DFT results

VNb$_2$Si$_2$C$_5$ (space group P3m1) / WC / calculated band gap 0.00 eV
Ir$_7$Co (space group Fm-3m) / hybrid DFT (HSE06) / calculated band gap 0.00 eV
Hf$_2$B$_3$C (space group Imm2), under uniaxial strain of -3% in the [010] direction, other dimensions fixed / DFT (r2SCAN) / density of states within about 0.2 eV of the Fermi level 0.269 states/eV per atom / energy relative to the unstrained cell 10.81 meV/atom / uniaxial stress, positive in tension -12.17 GPa
Ca$_2$IrO$_4$ (space group I4/mmm) / SevenNet-l3i5 (machine-learned potential) / volume 13.1 Å³ per atom; vs expt.: Ca2IrO4 (P-62m): volume = 11.70 Å³/atom (diffraction)
ordered ZnGeAs$_{0.5}$PSb$_{0.5}$ (space group P1) / hybrid DFT (HSE06) / calculated smallest direct gap 1.252 eV
arsenic monosulfide (space group C2/c), P = 1.5 GPa / rev-vdW-DF2 / calculated band gap 1.08 eV; vs expt.: AsS (realgar, P21/c) at ambient pressure: optical gap = 2.4 eV (photoconductivity)
PuGe$_3$ (space group P4/mmm) / DFT (PBEsol) / formation energy -0.58 eV per atom
Ge$_6$SiO$_8$ (space group F-43m) / SevenNet-0 (machine-learned potential) / volume 16.5 Å³ per atom
EuPt$_5$ (space group P6/mmm) / PET-OMat-S (machine-learned potential) / formation energy -0.62 eV per atom
TiNbSn2As2 (space group P4mm) / PET-OMAD-S (machine-learned potential) / formation energy -0.25 eV per atom
Ca$_3$Ag$_2$Ga (space group P4/mmm) / rev-vdW-DF2 (remark: doubtful: it includes the strain energy of another functional's geometry) / formation energy -0.40 eV per atom
Rb$_5$RhSO$_2$ (space group P4/mmm) / DFT (r2SCAN) / bulk modulus 24 GPa
cesium hexafluoroscandate (space group Fm-3m) / DFT (PBEsol) (remark: doubtful) / hole mass (harmonic mean over directions) 1.785 m_e
Sr$_3$Ga$_2$O$_6$ (space group I4/mmm) / DFT (PBEsol) / formation energy -2.51 eV per atom
ScIn3AlN5 (space group Imm2) / hybrid DFT (HSE06) / electron effective mass 0.18 electron masses
Rb$_2$HgF$_6$ (space group Fm-3m), under uniaxial strain of +1.6% in the [001] direction, other dimensions fixed / MS1 (remark: doubtful: the average over energy may be far from the value at the Fermi level itself, and can even change the other way) / density of states within about 0.2 eV of the Fermi level 0.969 states/eV per atom
vacancy-ordered double perovskite Rb$_2$SeBr$_6$ (space group Fm-3m), under uniaxial strain of +2.4% in the [111] direction / DFT-LDA (remark: doubtful) / hole mass (harmonic mean over directions) 1.177 m_e
Zr$_7$C$_3$N$_4$ (space group R-3m), under uniaxial strain of -0.5% in the [11-20] direction / PET-MAD-S 1.6 (machine-learned potential) / energy relative to the unstrained cell 0.388 meV/atom / uniaxial stress, positive in tension -1.858 GPa
Pd$_8$Sn$_3$ (space group C2/m), under uniaxial strain of +4.5% in the [100] direction, other dimensions fixed / hybrid DFT (HSE06) / calculated band gap 0.00 eV
Cu$_2$CaGeTe$_4$ (space group Aem2) / GAM / density of states within about 0.4 eV of the Fermi level 0.303 states/eV per atom
ZrVCu$_2$Ga$_4$ (space group P4mm), under uniaxial strain of +3% in the [100] direction / HSE12s / density of states within about 0.2 eV of the Fermi level 0.403 states/eV per atom
TiAg (space group Fd-3m) / rev-vdW-DF2 / density of states within about 0.4 eV of the Fermi level 1.429 states/eV per atom / spin polarisation near the Fermi level 1.95 % / largest spin moment on one atom 0.892 μB
Ag4SeF2 (space group P21/m) / DFT (PBEsol) / density of states within about 0.4 eV of the Fermi level 0.212 states/eV per atom / energy relative to the I4/mmm structure -103.2 meV/atom
ZrMoSe$_4$ (space group P2/m) / hybrid DFT (HSE06) / calculated band gap 0.00 eV
Ti$_5$Te$_4$ (space group I4/m), under uniaxial strain of -2% in the [110] direction / PET-MAD-S 1.6 (machine-learned potential) / energy relative to the unstrained cell 3.049 meV/atom / uniaxial stress, positive in tension -2.310 GPa
CoNi$_2$In (space group P4/mmm) / DFT (PBEsol) / elastic constant C33 185.5 GPa / elastic constant C44 95.18 GPa / largest spin moment on one atom 1.627 μB
ilmenite cadmium metastannate, R-3 ordering, 25% unlike pairs / DFT-LDA / calculated band gap 1.08 eV; vs expt.: CdSnO3 (ilmenite, R-3): band gap = 3.07 eV
NiAu$_2$Cu$_5$ (space group Pmmm) / DFT (PBEsol) / formation energy 0.02 eV per atom
ScTlTe$_2$O$_8$ (space group P-3m1) / hybrid DFT (HSE06) / density 4.615 g/cm³ / mean distance to the nearest neighbour 1.930 Å / lattice constant a 5.797 Å / lattice constant c 7.820 Å / mean distance from the Te site to its 4 nearest neighbours 1.799 Å
Cd$_4$Cu$_2$S$_5$O (space group C2/m) / DFT (PBEsol) / volume 17.7 Å³ per atom
MoTlOCl$_4$ (space group C2), under uniaxial strain of +1% in the [001] direction / rev-vdW-DF2 / volume 23.8 Å³ per atom
Zn$_4$ScAlO$_7$ (space group P6$_3$/mmc) / MACE-MPA-0 (machine-learned potential) / elastic constant C44 45.03 GPa / Poisson's ratio (Hill average) 0.340 / longitudinal speed of sound in a polycrystal 6.871 km/s / transverse speed of sound in a polycrystal 3.387 km/s / elastic Debye temperature 498.0 K